Simulation summary

- rock-salt MgSe [Fm-3m]: r²SCANh magnetization M 0.0 μB/atom
- hexagonal KOs2O6 [P6_3/mmc, No. 194]: PBE V/N 14 Å3/atom [observed: KOs2O6 (Fd-3m): volume = 14.25 Å³/atom (diffraction)]
- monoclinic LiSmO2 [C2/m, No. 12]: r²SCAN V/N 12 Å3/atom
- ZnNi(CN)2 [C2/c]: r²SCAN V/N 15 Å3/atom